Calculated properties

## NaCaAsO$_{4}$ [No. 62]
r2SCAN results
ρ$_{calc}$: 3.37 g/cm³
formation energy ΔE$_{cp}$ relative to the most competing phases: -46 meV atom⁻¹
cohesive energy: 4.79 eV/atom

## magnesium tantalum oxide (Mg$_{4}$Ta$_{6}$O$_{19}$) [No. 197]
r²SCAN+rVV10 results
formation energy: -2.97 eV/atom

## barium gallium arsenide (BaGa$_{2}$As$_{2}$) [No. 10], (210) facet
r2SCAN results
specific surface energy: 0.40 J m⁻²

## strontium rhodium arsenide (SrRh$_{4}$As$_{12}$) [No. 204], (100) facet
r2SCAN results
remark: on the SrAs4 side of (100), C next to Sr, O to As and Sr
adsorption energy ΔE$_{ads}$ of CO$_{2}$ dissociated into neighboring fragments, calculated with r2SCAN: 0.62 eV

## Ca$_{6}$Si$_{2}$O [No. 14], Al interstitial (Al$_{\mathrm{i}}$)
the study of a defect (r²SCAN, against HSE06's band edges) results
defect formation energy E$_{f}$ (E$_{F}$ at midgap, most favorable chemical potentials): 2.43 eV
ΔE$_{f}$ of the interstitial (E$_{F}$ at mid-gap, μ of the pure element): 1.75 eV

## titanium nitride (Ti$_{4}$N) [No. 65], (201) facet
the study of adsorption in HSE06+D4 (starting from r²SCAN's structures) results
energy of adsorption of hydrogen from D4-corrected HSE06: -1.65 eV

## americium cobalt aluminum germanide (Am$_{2}$CoAl$_{4}$Ge$_{2}$) [No. 139]
r2SCAN results
volume per atom: 19.0 Å^3/atom

## Ni2In-type calcium fluoride
r2SCAN results
volume per atom: 12.0 Å^3/atom
measured: CaF2 (Fm-3m): volume 13.58 Å³/atom (diffraction)

## Ba3Sn2As4 [P21/c]
r²SCAN+rVV10 results
formation energy: -1.02 eV/atom

## strontium nickel antimonide (Sr$_{2}$Ni$_{9}$Sb) [No. 65], (001) facet
r2SCAN results
specific surface energy: 1.38 J m⁻²

## ordered RbMg$_{0.5}$Zn$_{0.5}$F$_{3}$(100) surface [No. 225]
r2SCAN results
remark: from the mean of two faces 2.0 eV apart
depth of the valence band maximum below the vacuum level in semilocal DFT: 7.19 eV
electron affinity E$_{ea}$ calculated with a semilocal XC functional: 0.60 eV

## strontium lanthanum copper selenide (SrLaCuSe$_{3}$) [No. 62]
a search for surface states (r²SCAN) results
remark: may differ on a face or cut of like energy
computed extent of unoccupied surface states into the band gap: 0.08 eV
computed extent of occupied surface states into the band gap: 0.16 eV
computed total extent of surface states into the band gap: 0.24 eV